Simulation summary

crystal & space group & case & method & volume [Å³ per atom] & lab value \\
\hline
Se$_{5}$SnWZn & P3 & - & r2SCAN+rVV10 & 24.2 & - \\
Y2MoN3 & Cmcm & - & DFT-r2SCAN & 13.2 & - \\
Ag$_{3}$GaO$_{5}$Sn & C2/m & - & r2SCAN+rVV10 & 14.3 & - \\
La4Ti5TcO18 & P-3 & - & DFT-HSE06 & 12.4 & - \\
CuTiO2(TeO3) & P-1 & - & r2SCAN+rVV10 & 13.3 & - \\
C$_{6}$LaMn$_{3}$Th$_{2}$ & Amm2 & - & DFT-r2SCAN & 14.3 & - \\
In2SbSe5 & Pm & - & r2SCAN+rVV10 & 27.8 & - \\
N$_{2}$Sc$_{4}$Zr & Immm & - & DFT-r2SCAN & 17.0 & - \\
Bi$_{2}$CaO$_{8}$Pb & P2 & - & DFT-r2SCAN & 13.8 & - \\
AuTaTe$_{5}$W & P$\bar{1}$ & - & r2SCAN+rVV10 & 26.1 & - \\
CrMoTi$_{2}$ & Pmma & - & DFT-r2SCAN & 15.5 & - \\
Ta2SbO7 & Cc & - & r2SCAN+rVV10 & 12.1 & - \\
ScNbO4 & P21212 & - & DFT-r2SCAN & 11.7 & - \\
CaCl2 & Pbcn & - & DFT-r2SCAN & 27.8 & CaCl2 (Pnnm): volume = 28.09 Å³/atom (diffraction) \\
Zr2SnO5 & P4/mmm & - & r2SCAN+rVV10 & 16.4 & - \\
Au$_{3}$S$_{3}$Y & Im$\bar{3}$ & - & r2SCAN+rVV10 & 23.2 & - \\
Mn$_{2}$OsTc & Pmm2 & ISPIN = 1 & DFT-r2SCAN & 12.3 & - \\
FeGa$_{3}$ (iron trigallide) & P2/c & - & DFT-r2SCAN & 16.8 & FeGa3 (P42/mnm): volume = 16.12 Å³/atom (diffraction) \\
B$_{2}$Ba$_{2}$F$_{14}$Si & P1 & - & DFT-r2SCAN & 12.8 & - \\
Ca$_{4}$FeMg$_{3}$O$_{24}$Si$_{8}$ & P1 & - & r2SCAN+U & 11.1 & - \\
Co$_{5}$GaPt$_{2}$ & Amm2 & - & DFT-r2SCAN & 12.5 & - \\
Sn & P42/ncm & - & DFT-r2SCAN & 36.3 & Sn (I41/amd): volume = 27.06 Å³/atom (298 K, diffraction) \\
Zr2Nb2Mn6ZnGa & P-3m1 & - & DFT-r2SCAN & 15.8 & - \\
ClF$_{5}$ (chlorine pentafluoride) & Pnma & - & DFT-r2SCAN & 15.4 & - \\